hcp magnesium, biaxially strained by -2.4% in the (11-20) plane, cell otherwise fixed; vdW-DF-cx (remark: without LO-TO splitting); top zone-centre optical mode 288 1/cm [experiment: unstrained Mg (hcp, P63/mmc): highest zone-centre phonon 7.23 THz (290 K, Γ3+ mode, from force-constant fit to measured phonon data)]
ordered Ta<sub>0.5</sub>Nb<sub>0.5</sub>C (P-6, #174); PET-MAD-S 1.6 (machine-learned potential) (remark: without LO-TO splitting); top zone-centre optical mode 782 1/cm
MoSTe (R3m, #160), biaxially strained by -0.8% in the (0001) plane; r2SCAN+D3(BJ) (remark: without LO-TO splitting); top zone-centre optical mode 421 1/cm
cadmium bromide, isolated sheet, ε<sub>biax</sub> = -0.75% in plane; DFT (PBEsol) (remark: without LO-TO splitting); top zone-centre optical mode 182 1/cm
Ba3HfZr2O9 (P4/mmm); MACE-MPA-0 (machine-learned potential) (remark: without LO-TO splitting); top zone-centre optical mode 735 1/cm
FeCoB (Cm); MACE-MPA-0 (machine-learned potential) (remark: without LO-TO splitting); top zone-centre optical mode 536 1/cm
AuCl<sub>4</sub>In (R-3m, #166); PET-OMat-S+D3(BJ) (machine-learned potential) (remark: without LO-TO splitting); top zone-centre optical mode 414 1/cm
ordered In<sub>0.5</sub>Ga<sub>0.5</sub>As (R-3m, #166); DFT-LDA (remark: without LO-TO splitting); top zone-centre optical mode 151 1/cm
tin antimonide (P4/mmm, #123), ε_[110] = +1.5%, uniaxial; DFT (PBE) (remark: without LO-TO splitting); top zone-centre optical mode 105 1/cm
Ag<sub>2</sub>Al<sub>2</sub>Li (P4/nmm, #129); PET-OMAD-S (machine-learned potential) (remark: without LO-TO splitting); top zone-centre optical mode 323 1/cm
ordered Sn<sub>0.25</sub>Si<sub>0.75</sub>O<sub>2</sub> (C2/m, #12); r2SCAN meta-GGA (remark: without LO-TO splitting); top zone-centre optical mode 901 1/cm
1T-NbSe2 (P-3m1), -1.5% biaxial strain in the (0001) plane; PBE+D3(BJ) (remark: without LO-TO splitting); top zone-centre optical mode 317 1/cm
mercury telluride (P3<sub>2</sub>21, #154), biaxially strained by +1% in the (0001) plane, cell otherwise fixed; r2SCAN meta-GGA (remark: without LO-TO splitting); top zone-centre optical mode 178 1/cm [experiment: HgTe (zinc blende, F-43m): highest zone-centre phonon 116 cm⁻¹ (film, 1.5 K, resonant Raman scattering)]
Pb2ZrTiO6 (Amm2); DFT (PBE) (remark: without LO-TO splitting); top zone-centre optical mode 779 1/cm
R8 silicon (R-3, #148), biaxially strained by +0.5% in the (0001) plane; DFT (PBEsol) (remark: without LO-TO splitting); top zone-centre optical mode 478 1/cm [experiment: unstrained Si (diamond, Fd-3m): highest zone-centre phonon 520.2 cm⁻¹ (single crystal, 298 K, Raman scattering)]
In2AsSb (P-4m2); vdW-DF-cx (remark: without LO-TO splitting); top zone-centre optical mode 200 1/cm